Simulation summary

CrTa₄ (R3̄m), in the unit cell of V₄Cr; MACE-MPA-0 (machine-learned potential); lowest optical-branch frequency at the BZ center (negative for an imaginary mode): 152.2 cm-1
BiLaNa₂S₄ (P2/m), +1.5% axial strain along [100] at fixed cross-section; r²SCAN; lowest optical-branch frequency at the BZ center (negative for an imaginary mode): 37.51 cm-1; average electronic part of the relative permittivity: 5.911; direction-averaged n(0): 2.431
PbCu₂GeCl₆ (R3̄); GGA-PBEsol; electron band mass: 0.51 mₑ
Ba2MgB2O6 (R-3m); GGA-PBEsol; ΔH_f: -2.88 eV atom⁻¹
ZrSc7As4 (I-42m); r2SCAN+SOC; density of states within about 0.4 eV of the Fermi energy: 0.710 states/eV per atom
lithium zinc phosphide (F4̄3m), pressurized to 9 GPa; PET-MAD-S 1.6 (machine-learned potential); mean atomic volume: 13.9 Å3/atom; vs lab value: LiZnP (F-43m) at ambient pressure: volume = 16.08 Å³/atom (diffraction)
ZnIn₂Hf (I4̄m2); GGA-PBEsol; ΔH_f: -0.07 eV atom⁻¹
V₂TiO₄ (Imma); MACE-MPA-0 (machine-learned potential) (remark: doubtful); bulk modulus B_0: 168 GPa
NbZrSe₄ (P2/m); rVV10; ΔH_f: -1.02 eV atom⁻¹
Ta₂ZrNbSi₂ (Fmm2), in the unit cell of HfZrTa₂Si₂; r²SCAN; computed E_g: 0.00 eV
Co₂ZrLaSi₂ (P3̄m1), -2% equibiaxial strain in (0001); HSE12s+SOC; mean atomic volume: 17.9 Å3/atom
CdGePAs (I2₁2₁2₁); DFT-LDA; ΔH_f: -0.07 eV atom⁻¹
MoNbCSn (P3̄m1); r2SCAN+SOC; mean atomic volume: 15.3 Å3/atom
SiSbTe₃ (R3̄); HSE06+D3(BJ); computed E_g: 0.96 eV; vs lab value: band gap = 0.6 eV (powder, optical absorption edge)
lutetium hafnate pyrochlore; MACE-MPA-0 (machine-learned potential); bulk modulus B_0: 193 GPa
InTaTiC (P6₃mc); PET-OMat-S (machine-learned potential); C44: 96.89 GPa; ν_H: 0.227; v_L (polycrystal): 5.282 km s⁻¹; transverse elastic wave velocity in the polycrystal: 3.138 km s⁻¹; Debye characteristic temperature from elastic data: 415.1 K
BaLi₂Te₂ (P3̄m1); WC (remark: doubtful); electron band mass: 0.50 mₑ
Rh₃AsP (I2₁2₁2₁); r²SCAN (remark: without LO-TO splitting); highest Γ-point phonon frequency: 410 cm-1
AuPdV₂S₄ (P3̄m1); HSE; computed E_g: 0.00 eV
Ca₄Po₃Te (Pm3̄m), +2.4% equibiaxial strain in (001); GGA-PBEsol; ε(0): 14.8
B20 NiSi (P213), +1.2% uniaxial strain along [111]; GGA-PBEsol; lowest optical-branch frequency at the BZ center (negative for an imaginary mode): 114.8 cm-1
monoclinic zirconia (P2₁/c); PBE0; computed E_g: 5.97 eV; vs lab value: band gap = 5.83 eV (monoclinic, direct)
YIn₃Sb₂Se₆ (Cm); PBE0-1/3; computed E_g: 2.34 eV
TaLi₃Se₄ (P4̄3m); PET-OMat-S (machine-learned potential); lowest optical-branch frequency at the BZ center (negative for an imaginary mode): 53.57 cm-1